Calculated properties

When F6KRb2Sc (Fm-3m) is measured, the volume is 18.34 Å³/atom (300 K, diffraction). With MACE-MPA-0 (machine-learned potential), we obtain for elpasolite F₆KRb₂Sc a mean atomic volume of 19.5 Å³ per atom.